Calculated properties

Formula	Symmetry	Theory	Formation enthalpy [eV per atom]	observed
BaIn2Te4	Cccm, #66	r2SCAN+rVV10	-0.96	-
Na2MgC4	C2/m, #12	r²SCAN	0.17	-
Mg2NiCo2O5	I4/mmm	r2SCAN+U	-1.97	-
CdNiF4	P21/c, #14	r2SCAN+U	-2.37	-
HfNiSi	Pnma, #62	PBE	-0.89	-
(C2H6O)(Cl2)	Cm, #8	r2SCAN+D4	-0.30	-
hydronium bisulfate ((H3O)HSO4)	P-1, #2	r²SCAN	-1.17	-
Gd3InN	Pm-3m, #221	PBE	-0.95	-
FrCs2AgAt4	Cm, #8	r²SCAN	-1.20	-
NaGa2H7	P21/c	r²SCAN	-0.04	-
NaCu3Se2	P4/nmm, #129	HSE06	-0.48	-
TaNbO2F6	C2, #5	r2SCAN+rVV10	-3.33	-
SrScAlO4	Pnma, #62	r²SCAN	-3.45	-
HfOsSi	P-62m, #189	LDA	-0.63	-
Pb2CdCl6	Pmc21, #26	r2SCAN+rVV10	-1.39	-
uranium(VI) oxide (UO3)	Pm-3n, #223	r2SCAN+U	-2.65	UO3 (Pm-3m): formation enthalpy = -1209 kJ/mol, or -3.133 eV/atom (298.15 K, evaluated calorimetric data)
LiLuTe2	P-3m1, #164	HSE06	-1.45	-
Li47N11Te7	Cm, #8	r²SCAN	-0.68	-
Pt4Se3Cl2	P-3m1	r2SCAN+rVV10	-0.41	-
Ag2BrCl	P3m1, #156	HSE06	-0.57	-
RbAsCl4	P-1, #2	r2SCAN+rVV10	-1.34	-
CsPbBi	C2221, #20	r²SCAN	-0.43	-
CaScMoO4	Pnma, #62	r2SCAN+U	-3.08	-
Zn4N2IBr	P21, #4	PBE	-0.30	-